HfPt₂S₃Se₃ (P3m1, trigonal), neutral sulfur vacancy (V_S) (site 1 of 3), 36 atoms/cell
functional: HSE06+D3(BJ)
calculated widest gap near the Fermi level: 0.319 eV
calculated gap between filled and empty levels: 0.319 eV

In₃GaP₄ (P4̄m2, tetragonal)
functional: B3PW91
calculated widest gap near the Fermi level: 1.838 eV
calculated gap between filled and empty levels: 1.838 eV
experiment: In0.75Ga0.25P (P63mc): band gap = 1.6 eV (nanostructure, 10 K, photoluminescence assigned to band-to-band emission)

CuGa₄AlTe₈ (P4̄2m, tetragonal)
functional: r2SCAN
calculated widest gap near the Fermi level: 0.562 eV
calculated gap between filled and empty levels: 0.562 eV

InGa3Se3S (R3m), Cd substituting for Ga (next to 1 Ga and 3 S), 1 in 12
functional: HSE06+D3(BJ)
calculated widest gap near the Fermi level: 1.263 eV
calculated gap between filled and empty levels: 0.000 eV

La₂ScFeO₆ (P1̄, triclinic)
functional: r²SCAN+rVV10
remark: not the ground state
calculated widest gap near the Fermi level: 1.393 eV
calculated gap between filled and empty levels: 1.393 eV

InGa2Al5N8 (P3m1), neutral Ga-on-In antisite, 64-atom cell
functional: SCAN0
calculated widest gap near the Fermi level: 4.088 eV
calculated gap between filled and empty levels: 4.088 eV

digallium tetraiodide (C2, monoclinic), substitutional bromine impurity at the iodine site (Br_I) (site 2 of 2), sublattice concentration 1/16
functional: r2SCAN
calculated widest gap near the Fermi level: 2.809 eV
calculated gap between filled and empty levels: 2.809 eV

Sc3AuO6 (P-1), neutral O vacancy (next to 4 Sc), 30-atom cell
functional: HSE06
calculated widest gap near the Fermi level: 2.624 eV
calculated gap between filled and empty levels: 2.624 eV